AuInSb2 (No. 156), neutral vacant In site (VIn), 36-site supercell
functional: DFT (PBEsol)
mean outward shift of the defect site's first shell of neighbours: -0.723 Å
largest shift of a host atom: 1.222 Å

Ta2O5 (No. 55), substitutional Zr on the Ta site (ZrTa), 1-in-8 replacement
functional: DFT (PBEsol)
net spin moment of the cell: 0.998 μB
largest spin moment on one atom: 0.124 μB

Sn3Ge2Si (P3m1), Sb substituting for Si, 1 in 4
functional: DFT (PBE)
substitution energy: 0.09 eV

c-Si, (111) face, hydrogen-terminated film, 12.6 Å thick
functional: r2SCAN meta-GGA
electron affinity: 3.71 eV

Ta2ScLaO8 (No. 1), substitutional N on the O site (NO) (site 3 of 8), 1-in-16 replacement
functional: MACE-MPA-0 (machine-learned potential)
substitution energy: 4.48 eV

FeOCl (No. 13), substitutional Sn on the Fe site (SnFe), 1-in-12 replacement
functional: r2SCAN meta-GGA
remark: doubtful: it includes the strain energy of another functional's geometry
substitution energy: -0.04 eV

SnCs2Cl6 (No. 139)
functional: DFT-LDA
mean electron effective mass: 0.56 electron masses

FeTiSb4 (No. 97), (100) face, 6.6 Å slab
functional: DFT (PBE)
net magnetic moment: 0.27 μB per atom

ZnMg5O6 (No. 65), neutral vacant O site (VO) (site 2 of 4), 24-atom supercell, referenced to the pure elements
functional: SevenNet-l3i5 (machine-learned potential)
formation energy: 7.07 eV

NbZrC2 (No. 166), neutral interstitial N (N_i), 28-atom supercell, referenced to the pure elements
functional: DFT (PBE)
formation energy: 2.95 eV

Co2Rh (No. 164), (11-20) face, 5.2 Å slab
functional: DFT (PBE)
work function: 4.45 eV

RuMo (No. 187), (11-20) face, 5.5 Å slab
functional: r2SCAN meta-GGA
density of states within about 0.2 eV of the Fermi level: 1.028 states/eV per atom

MgGeO3 (No. 12), neutral vacant O site (VO) (next to 1 Ge and 2 Mg), 30-atom supercell, referenced to the pure elements
functional: PBE+D3(BJ)
remark: doubtful: it includes the strain energy of another functional's geometry
formation energy: 3.77 eV

Zn6TeSO4 (Cm)
functional: DFT (PBE)
mean distance from S to its 4 nearest neighbours: 2.387 Å
mean distance from Te to its 4 nearest neighbours: 2.642 Å

half-Heusler SnPtTi (No. 216), neutral interstitial O (O_i), 24-atom supercell, referenced to the pure elements
functional: DFT (PBE)
formation energy: -0.45 eV

Ta5ZrC6 (No. 164), neutral vacant C site (VC) (site 1 of 3), 48-atom supercell, referenced to the pure elements
functional: SevenNet-l3i5 (machine-learned potential)
formation energy: 0.58 eV

GeSc2SeTe3 (No. 44), (010) face, 5.8 Å slab
functional: PET-OMAD-S (machine-learned potential)
surface energy: 0.25 J/m²

MoTaSe4 (No. 12), 2D sheet, 2-layer stack
functional: r2SCAN+rVV10
density of states within about 0.2 eV of the Fermi level: 0.557 states/eV per atom

CaSrGe (No. 62), (001) face, 4.6 Å slab
functional: DFT (PBE)
surface energy: 0.46 J/m²

ordered W0.5Mo0.5 (No. 65), (010) face, 8.9 Å slab
functional: r2SCAN+SOC
density of states within about 0.2 eV of the Fermi level: 0.739 states/eV per atom

Cd4HgS5 (I-4m2)
functional: DFT (PBE)
formation energy: -0.53 eV per atom

AlCuCo (No. 216), (110) face, 5.9 Å slab
functional: DFT (PBEsol)
remark: doubtful
work function: 4.24 eV

LaNiZn (P-62m)
functional: DFT (PBE)
density of states within about 0.2 eV of the Fermi level: 0.718 states/eV per atom

3R-MoSSe (No. 160), 2D sheet, 4-layer stack
functional: DFT (PBE)
remark: doubtful
work function: 3.65 eV

thortveitite-type Cd2As2O7
functional: DFT (PBEsol)
volume: 13.9 Å³ per atom
observed: volume = 13.55 Å³/atom (293 K, diffraction)

V2CB (No. 123)
functional: DFT (PBE)
lattice constant a: 2.990 Å
lattice constant c: 4.211 Å
density: 5.500 g/cm³
mean distance to the nearest neighbour: 2.106 Å
shortest distance between two atoms: 2.106 Å

Ti2BC (P21/m), (100) surface, 4.4 Å film
functional: r2SCAN+rVV10
work function: 3.26 eV

VTaSnS6 (No. 149), 2D sheet, 2-layer stack
functional: PBE+D3(BJ)
net magnetic moment: 0.13 μB per atom

LiF2H (No. 166), neutral vacant H site (VH), biaxial ε∥ = -2%, (0001) plane in the ordered lattice's basis, cell size 32 atoms, μi at pure-element values
functional: DFT (PBE)
formation energy: 3.88 eV

Ga2AlN3 (Immm), (010) surface, 6.2 Å film
functional: PBE0@PBE
computed band gap: 2.33 eV
observed: Ga2AlN3 (alloy, P63mc): band gap = 4.09 eV (film, photoluminescence peak)

Sn5Si7 (P3m1), neutral F interstitial, 36-atom cell, Sn-rich
functional: SevenNet-l3i5 (machine-learned potential)
formation energy: -2.47 eV

Mn2FeCuO6 (No. 146)
functional: WC
largest spin moment on one atom: 3.697 μB